Computed values

NbSe2 in R-3m was studied in optB88-vdW, where its density of states within about 0.2 eV of the Fermi level equals 0.674 states/eV per atom and its mean Fermi velocity equals 3.978 10⁵ m/s.
Within AM05, Pt2CuAl in Pmmm is found to have a density of states within about 0.2 eV of the Fermi level of 0.239 states/eV per atom and a mean Fermi velocity of 8.435 10⁵ m/s.
Within AM05, TiAlC in P4/nmm is found to have a density of states within about 0.2 eV of the Fermi level of 0.483 states/eV per atom.
TiCuAl2 in P4/mmm was studied in OFR2, where its density of states within about 0.2 eV of the Fermi level equals 0.463 states/eV per atom and its mean Fermi velocity equals 4.606 10⁵ m/s.
Within HSE06 hybrid DFT, YCu2Si in P63/mmc is found to have a density of states within about 0.2 eV of the Fermi level of 0.414 states/eV per atom.
Hf3V2In in Cmmm was studied in r2SCAN meta-GGA, where its density of states within about 0.2 eV of the Fermi level equals 0.492 states/eV per atom, its spin polarisation near the Fermi level equals -67.70 % and its largest spin moment on one atom equals 2.260 μB.
Pd5Ag in P4/mmm was studied in HSE12s, where its density of states within about 0.2 eV of the Fermi level equals 0.999 states/eV per atom.
Sc4N3 in Pm-3m was studied in r2SCAN meta-GGA, where its density of states within about 0.2 eV of the Fermi level equals 0.495 states/eV per atom.
TiNbRu3Ga in Amm2 (+3% [001] uniaxial strain, lateral dimensions fixed) was studied in r2SCAN meta-GGA, where its density of states within about 0.2 eV of the Fermi level equals 0.168 states/eV per atom, its energy relative to the unstrained cell equals 14.57 meV/atom and its uniaxial stress, positive in tension equals 10.34 GPa.
PtCo3 in Pm-3m was studied in WC, where its density of states within about 0.2 eV of the Fermi level equals 1.198 states/eV per atom, its mean Fermi velocity equals 3.297 10⁵ m/s, its spin polarisation near the Fermi level equals -67.09 %, its shear modulus (Hill average) equals 117.6 GPa, its Young's modulus (Hill average) equals 304.8 GPa and its elastic constant C11 equals 336.6 GPa.
Within rev-vdW-DF2, ordered W0.5Mo0.5Ge2 in C2/m is found to have a density of states within about 0.2 eV of the Fermi level of 0.252 states/eV per atom.
V6IrAu in Pm-3 was studied in DFT (PBEsol), where its density of states within about 0.2 eV of the Fermi level equals 1.103 states/eV per atom, its shear modulus (Hill average) equals 107.5 GPa, its Young's modulus (Hill average) equals 279.7 GPa, its elastic constant C11 equals 426.8 GPa, its elastic constant C12 equals 138.0 GPa and its elastic constant C44 equals 88.10 GPa.
AuSbAs2 in I-42d was studied in DFT (PBEsol), where its density of states within about 0.2 eV of the Fermi level equals 0.235 states/eV per atom, its shear modulus (Hill average) equals 16.67 GPa, its Young's modulus (Hill average) equals 46.13 GPa, its elastic constant C11 equals 79.71 GPa, its elastic constant C12 equals 60.29 GPa and its elastic constant C13 equals 58.73 GPa.
Within r2SCAN meta-GGA, Ca3Ag2Si in P4/mmm is found to have a density of states within about 0.2 eV of the Fermi level of 0.460 states/eV per atom, a Drude plasma energy (mean over directions) of 5.449 eV, a Drude plasma energy (in the basal plane) of 6.081 eV, a Drude plasma energy (along c) of 3.890 eV, a resistivity times mean free path, ρλ (mean over directions) of 13.27 10⁻¹⁶ Ω m² and a resistivity times mean free path, ρλ (in the basal plane) of 10.37 10⁻¹⁶ Ω m².
antiperovskite Sc3InN in Pm-3m (-3.6% uniaxial strain along [110]) was studied in HSE06 hybrid DFT, where its density of states within about 0.2 eV of the Fermi level equals 0.390 states/eV per atom, its energy relative to the unstrained cell equals 16.96 meV/atom and its uniaxial stress, positive in tension equals -8.839 GPa.
Au5SiP in P4/mmm was studied in r2SCAN meta-GGA, where its density of states within about 0.2 eV of the Fermi level equals 0.292 states/eV per atom.
TaPdGe in P63mc was studied in DFT-LDA, where its density of states within about 0.2 eV of the Fermi level equals 0.696 states/eV per atom.
Zr3S4Te2 in P-3m1 (at 6 GPa) was studied in TPSS, where its density of states within about 0.2 eV of the Fermi level equals 0.265 states/eV per atom.
Ge2SiC in Pmm2 was studied in optPBE-vdW, where its density of states within about 0.2 eV of the Fermi level equals 0.234 states/eV per atom and its mean Fermi velocity equals 8.782 10⁵ m/s.
Within r2SCAN+rVV10, Ag2InAuSn2 in P-4m2 is found to have a density of states within about 0.2 eV of the Fermi level of 0.349 states/eV per atom.
AgCu5 in P-62m (on the lattice of AgZn5) was studied in PBEsol+D3(BJ), where its density of states within about 0.2 eV of the Fermi level equals 0.326 states/eV per atom.
LaCu2Al in R-3m was studied in r2SCAN meta-GGA, where its density of states within about 0.2 eV of the Fermi level equals 0.693 states/eV per atom and its mean Fermi velocity equals 4.007 10⁵ m/s.
Within PBEsol+SOC, CuFeSb in P4/nmm is found to have a density of states within about 0.2 eV of the Fermi level of 0.480 states/eV per atom, a largest spin moment on one atom of 2.419 μB and a largest orbital moment on one atom, in size of 0.083 μB. Experimentally, CuFeSb (P4/nmm) has an ordered moment of 1.5 μB (for Fe, neutron powder diffraction).
Within DFT-LDA, C54 TiSi2 (+1.6% equibiaxial strain in (100), other strain components zero) is found to have a density of states within about 0.2 eV of the Fermi level of 0.391 states/eV per atom.